Computed values

- FeCs3S4 (I4/mmm, No. 139): SCAN+rVV10 (remark: not the ground state) highest spin moment of any atom 3.134 Bohr magnetons
- ordered Sn0.5Ge0.5Se (R-3m, No. 166): DFT (LDA) formation energy -0.37 eV per atom
- CuPdPtFe (I-4m2, No. 119): MS2 volume per atom 13.4 A^3/atom
- BiBa2KO5 (Immm, No. 71): DD-RSH-CAM computed smallest valence-to-conduction band gap at the same k-point 4.567 eV
- ordered Ga0.75Al0.25P0.25As0.75 (Pmm2, No. 25), uniaxially strained by -3% along [100]: r2SCANh computed band gap 1.68 eV
- Ru3Co2Al5 (R-3m), at 6 GPa: DFT-r2SCAN density of states within about 0.2 eV of the Fermi energy 0.537 states/eV per atom
- HfTi2Se6 (C2/m), -2.4% biaxial strain in the (001) plane: DFT-PBEsol volume per atom 22.5 A^3/atom
- Sn3TiS7Se (R3m, No. 160), uniaxially strained by -1% along [0001]: evGW@r2SCAN computed band gap 1.56 eV
- Pt3Co3FeMn (P4mm, No. 99): DFT-PBEsol mass per unit volume 14.38 g/cm^3, mean nearest-neighbor separation 2.516 angstrom, lattice parameter a 3.747 angstrom, unit-cell edge length c 7.181 angstrom, average of the 12 shortest interatomic distances from the Pt site 2.672 angstrom
- Ag4FeLu5 (P4/mmm, No. 123), in the Sc5FeAg4 lattice: DFT-PBEsol density of states within about 0.2 eV of the Fermi energy 0.609 states/eV per atom
- PbGe3 (P-4m2, No. 115), +1% (110) biaxial strain: MS2 volume per atom 27.0 A^3/atom
- SnSSe (P63mc, No. 186), +1% (0001) biaxial strain: DFT (LDA) lowest zone-center optical phonon frequency (negative if imaginary) 27.08 cm-1
- CdS (R3m, No. 160), external pressure of 6 GPa: DFT-r2SCAN volume per atom 23.4 A^3/atom [observed: CdS (F-43m) at ambient pressure: volume 24.81 Å³/atom (diffraction)]
- SrScF5 (Immm): vdW-DF-cx computed smallest valence-to-conduction band gap at the same k-point 6.439 eV
- TaCo5 (Cmmm), no spin: DFT-r2SCAN (remark: doubtful: it includes the strain energy of another functional's geometry) energy relative to the ferromagnetically initialized state 214.2 meV per Co atom
- Ca3In2Ge4 (C2/m): DFT-r2SCAN mean radius of the first coordination shell around the calcium site 3.253 angstrom
- GeSbTe3 (P21/m, No. 11): rev-vdW-DF2 volume per atom 30.3 A^3/atom
- Cu4AgSc (F-43m, No. 216): DFT-PBEsol formation energy -0.22 eV per atom
- UAgGa (P63/mmc): DFT-PBEsol density of states within about 0.2 eV of the Fermi energy 1.380 states/eV per atom, degree of spin polarisation around E_F 50.03 %, G_H 60.63 GPa, Hill Young's modulus E_H 154.1 GPa, stiffness matrix element C11 196.6 GPa, stiffness matrix element C12 89.67 GPa
- ordered Mg0.2Cd0.4Hg0.4Se (I-4m2, No. 119): DFT-PBEsol formation energy -0.54 eV per atom
- Ru2Y2O7 (Fd-3m, No. 227), (001) in-plane biaxial strain of -3%, no out-of-plane cell relaxation: DFT-r2SCAN (remark: doubtful) strain energy 35.54 meV/atom
- ZnPd2RuSc4 (R-3m, No. 166): DFT-r2SCAN volume per atom 17.6 A^3/atom
- Fe7Cr6 (R-3m): PET-OMat-S (machine-learned potential) bulk modulus B_0 116 GPa
- GaV4Ge (P4/mmm, No. 123): MS0 density of states within about 0.2 eV of the Fermi energy 0.698 states/eV per atom